PdCu5Zn6(0 1 0) surface (Cmmm), 11.4 Å thick film
functional: DFT (PBEsol)
surface energy: 1.6 J/m²

CaMgGe (Pnma), (100) surface, 18.5 Å film
functional: r2SCAN meta-GGA
surface energy: 0.9 J/m²

Sc3MnNi6Cu6 (R3)
functional: PET-OMat-S (machine-learned potential)
bulk modulus: 116 GPa

Co4Al3Ge (Pmmm)
functional: HSE06 hybrid DFT
density of states within about 0.4 eV of the Fermi level: 0.279 states/eV per atom
spin polarisation near the Fermi level: 5.11 %
largest spin moment on one atom: 0.904 μB

Ge2Si7C(11-20) surface (R3m), 3.7 Å thick film
functional: sX-LDA
calculated band gap: 0.3 eV

Hf3SnO8 (P2), point defect In(Hf) (site 1 of 3), site fraction 1/6
functional: DFT (PBEsol)
substitution energy: 7.9 eV

1T-NbS2 (P-3m1)
functional: r²SCAN+D3(BJ)
lattice constant a: 3.369 Å
lattice constant c: 5.876 Å
expt.: NbS2 (P-3m1): a = 3.42, c = 5.938 Å (film, 293 K, synchrotron powder XRD)

LiLa2AuO2Te2 (P-4m2)
functional: r²SCAN+D3(BJ)
calculated widest gap near the Fermi level: 1.530 eV
calculated gap between filled and empty levels: 1.530 eV

Y5SiSe5 (P-1)
functional: DFT-LDA
density of states within about 0.4 eV of the Fermi level: 0.216 states/eV per atom

SrCu3Ge2 (P63/mmc), Ag substituting for Cu (7-fold site), 1 in 18
functional: HSE06 hybrid DFT
density of states within about 0.4 eV of the Fermi level: 0.333 states/eV per atom

Pt4Ni3Ga (C2/m), neutral point defect v(Ni) (next to 4 Ni and 8 Pt), 32-atom host supercell, chemical potentials taken from the elemental phases
functional: PET-OMat-S (machine-learned potential)
formation energy: 1.0 eV

Ta2NbO6 (P42/mnm), (100) surface, 9.9 Å film
functional: DFT-LDA
remark: doubtful: it includes the strain energy of another functional's geometry
surface energy: 1.6 J/m²

iron germanide (FeGe) (Pm-3m)
functional: DFT (PBEsol)
bulk modulus: 212 GPa
expt.: FeGe (cubic B20, P213): bulk modulus = 130 GPa (295 K, high-pressure synchrotron powder diffraction)

Rb3CrH6 (Fm-3m)
functional: HLE17
magnetic moment: 0.3 μB per atom

ZrSn4S7Se3 (P3m1), point defect I(Se) (site 1 of 3), site fraction 1/9
functional: HSE06+D3(BJ)
calculated gap between filled and empty levels: 0.000 eV

FePt8 (I4/mmm)
functional: DFT (PBEsol)
transverse speed of sound in a polycrystal: 2.180 km/s
elastic Debye temperature: 297.5 K

CdGaBiTe (Cm)
functional: HISS
volume: 33 Å³ per atom

ZnInGeAs3 (Cm), point defect Ga(Zn), site fraction 1/6
functional: HSE06 hybrid DFT
density of states within about 0.4 eV of the Fermi level: 0.072 states/eV per atom

TaNb2(0 0 1) surface (I4/mmm), 14.8 Å thick film
functional: DFT (PBEsol)
surface energy: 2.6 J/m²

BaAg2Sn3 (P6/mmm), neutral point defect v(Ba), periodic cell with 36 atoms
functional: r2SCAN meta-GGA
mean outward shift of the defect site's first shell of neighbours: -0.149 Å
largest shift of a host atom: 0.761 Å

zirconium orthosilicate (ZrSiO4) (I41/amd), point defect B(Si), site fraction 1/8
functional: HSE06 hybrid DFT
lattice constant a: 6.606 Å
lattice constant c: 5.915 Å
mean distance from the doped site to its 4 nearest neighbours: 1.473 Å
change in volume per atom: -1.196 %

YbPtSb(1 1 0) surface (F-43m), 6.9 Å thick film
functional: HSE06 hybrid DFT
work function: 3.7 eV

CdHg2SeO6 (P-1), point defect N(O) (site 1 of 6), site fraction 1/24
functional: r2SCAN meta-GGA
net spin moment of the cell: 1 μB
largest spin moment on one atom: 0.605 μB

In4N2PSb (Amm2), point defect As(Sb), site fraction 1/4
functional: HSE06 hybrid DFT
density of states within about 0.4 eV of the Fermi level: 0.084 states/eV per atom